Calculated properties

## TiVMoRu (space group #216), fixed TiVMoCo cell
DFT (LDA) results
density of states N(E) averaged over approximately EF ± 0.2 eV: 0.681 states/eV per atom
Fermi-surface average of vF: 4.498 10⁵ m/s

## MgCdSSe (space group #186)
DFT-HSE06 results
calculated min. direct gap: 2.317 eV

## BaP4 (space group #14)
DFT-HSE06 results
E_form: -0.5 eV/atom

## Hg2CdSeTe2 (space group Imm2), at 3 GPa
rev-vdW-DF2 results
volume per atom: 32 Å3/atom

## Pb2SeTe (space group Pmm2)
DFT (LDA) results
calculated band gap: 0.4 eV
measured: PbSe0.5Te0.5 (alloy, Fm-3m): band gap = 0.3 eV (300 K, optical gap)

## WC-type niobium mononitride, (10-10) biaxial strain, ε = -2%
DFT-r2SCAN results
volume per atom: 11 Å3/atom
measured: unstrained NbN (P-6m2): volume = 10.44 Å³/atom (diffraction)

## CdSiPBi (space group #24)
DFT-PBEsol results
remark: without LO-TO splitting
highest-frequency Γ mode without LO–TO splitting: 413 1/cm

## Al2Te4Se (space group #87)
TASK results
orientationally averaged effective hole mass (harmonic average): 0.488 m_e

## CoCu2In2 (space group #156), fixed CoAu2In2 cell
DFT-PBEsol results
net spin moment: 0.2 μ_B/atom

## B20 RuGe (space group #198), uniaxial strain ∥ [110]: -1%
DFT-PBEsol results
wavenumber of the lowest-lying optical phonon at the Brillouin zone centre (negative if imaginary): 117.0 1/cm

## MgAg2SnTe4 (space group #121)
DFT-r2SCAN results
volume per atom: 34 Å3/atom

## Cd2InN (space group #166), fixed Mg2InN cell
DFT-PBEsol results
room-temperature resistivity: 48 micro-ohm cm

## HgSnBiAs (space group #24)
DFT (LDA) results
volume per atom: 31 Å3/atom

## TaCu (space group Pmmn)
DFT-PBEsol results
volume per atom: 15 Å3/atom

## K2PtSe2 (space group #71), +0.75% shear deformation between [100] and [010]
HLE16 results
average electronic part of the relative permittivity: 5.034
directionally averaged long-wavelength refractive index: 2.244

## CaRuCu2 (space group R3m)
DFT-HSE06 results
E_form: 0.2 eV/atom